Simulation summary

Crystal, Symmetry, System, experiment, Method, Remark, Result
MgHgS2 (magnesium mercury sulfide), I-42d, "neutral sulfur interstitial, 40 atoms per supercell, pure elements as reference", -, DFT (r2SCAN), -, energy of formation 1.17 eV
RbMnI3 (rubidium manganese iodide), P-1, "tellurium-on-iodine substitution (4-fold site), on 1 of 18 sublattice sites", -, evGW0@r²SCAN, -, calculated highest occupied to lowest unoccupied eigenvalue gap 2.761 eV
intermetallic HfZrAg2, P4mm, "(110) slab, slab thickness = 7.3 Å", -, DFT (r2SCAN), -, average nearest-neighbor distance 2.846 Å; slab thickness between the outermost nuclei 5.003 Å; closest atom–atom distance 2.759 Å
cubic calcium metasilicate perovskite, Pm-3m, -, -, vdW-DF2, -, calculated largest spacing between adjacent energy levels near the Fermi level 2.996 eV; calculated highest occupied to lowest unoccupied eigenvalue gap 2.996 eV
Sr2MgPd3Ge4 (strontium magnesium palladium germanide), P-4m2, "neutral vacancy on the germanium sublattice (site 1 of 3), periodic cell with 30 atoms", -, hybrid DFT (HSE06), -, DOS within ~0.4 eV of E_F 0.408 states/eV per atom
stannite-type copper cobalt germanium sulfide, -, "cadmium-on-copper substitution, on 1 of 8 sublattice sites", -, r²SCAN+rVV10, not the ground state, total spin moment m_s of the cell 11 μ_B; maximum site-projected spin moment 2.200 μ_B
Cd5ZnS2Te4, P1, "neutral vacancy on the sulfur sublattice (next to 4 Cd), 24 atoms per supercell, pure elements as reference", -, DFT (PBEsol), -, energy of formation 2.58 eV
indium niobate, I41/a, -, InNbO4 (P2/c): volume = 11.96 Å³/atom (diffraction), DFT (PBEsol), -, V/N 11.4 A^3/atom
intermetallic Sc4Ru2NiGa, R-3m, "yttrium-on-scandium substitution (next to 3 Ga, 1 Ni, 4 Ru and 6 Sc), on 1 of 16 sublattice sites", -, SOGGA11, doubtful: it includes the strain energy of another functional's geometry, substitution energy E_sub 0.51 eV
CuAlSSe, Cc, "(010) slab, slab thickness = 7.6 Å", -, hybrid DFT (HSE06), -, average nearest-neighbor distance 2.260 Å; slab thickness between the outermost nuclei 6.464 Å; closest atom–atom distance 2.145 Å
chalcopyrite-type zinc tin phosphide, -, "tungsten-on-tin substitution, on 1 of 8 sublattice sites", -, DFT (r2SCAN), -, cell parameter a 5.637 Å; lattice parameter c 11.26 Å; mean dopant-site bond length (CN = 4) 2.368 Å; ΔV_atom/V_atom -1.114 %
zirconium monosulfide, -, "(100) film, around 9 angstroms thick, outermost sulfur swapped out for oxygen", -, hybrid DFT (HSE06), -, DOS within ~0.2 eV of E_F 0.440 states/eV per atom
Zr2Pt3Si4 (zirconium platinum silicide), Cmce, "(110) slab, slab thickness = 5.1 Å", -, r²SCAN+SOC, doubtful: it includes the strain energy of another functional's geometry, surface energy γ 1.51 J m⁻²
intermetallic TiPd7, I4/mmm, "(100) slab, slab thickness = 3.9 Å", -, DFT (r2SCAN), -, DOS within ~0.2 eV of E_F 0.813 states/eV per atom
intermetallic Rh2Zn, I4/mmm, "(001) slab, slab thickness = 5.5 Å", -, v2-sregTM, -, DOS within ~0.2 eV of E_F 2.350 states/eV per atom
K4NaAt5, R-3m, "(11-20) slab, slab thickness = 10.0 Å", -, r²SCAN+rVV10, -, conduction band minimum below the vacuum level 2.08 eV
intermetallic GdPd2Ga3, P6/mmm, -, -, DFT (r2SCAN), -, compression modulus 122 GPa
Ni8N (nickel nitride), Fm-3m, "(111) slab, slab thickness = 4.1 Å", -, PBEsol+DMFT, -, largest paramagnetic-state d-shell local moment at long times 0.655 μ_B; instantaneous d-shell moment (maximum over sites) 1.059 μ_B; quasiparticle mass enhancement 1/Z 2.780
In8As3Sb5, R3m, "neutral vacancy on the antimony sublattice (site 4 of 5), 48 atoms per supercell, pure elements as reference", -, r²SCAN+D3(BJ)-ATM, doubtful: it includes the strain energy of another functional's geometry, energy of formation 2.53 eV
Mo2Co3Pt4, C2/m, -, -, PET-OMat-S (machine-learned potential), -, compression modulus 231 GPa
intermetallic Sc5Co4Ga, P4/mmm, "(110) slab, slab thickness = 8.8 Å", -, HSEsol, doubtful: it includes the strain energy of another functional's geometry, surface energy γ 1.79 J m⁻²
intermetallic BaAu2GaAl, P4/nmm, "(100) slab, slab thickness = 4.6 Å", -, r²SCAN+SOC, -, DOS within ~0.2 eV of E_F 0.583 states/eV per atom
intermetallic La2Ru2Al, Immm, "(100) slab, slab thickness = 8.0 Å", -, r²SCAN+SOC, -, DOS within ~0.2 eV of E_F 0.548 states/eV per atom
intermetallic Sc3Rh4Zn, R-3m, "(10-10) slab, slab thickness = 5.1 Å", -, HISS, doubtful: it includes the strain energy of another functional's geometry, surface energy γ 2.08 J m⁻²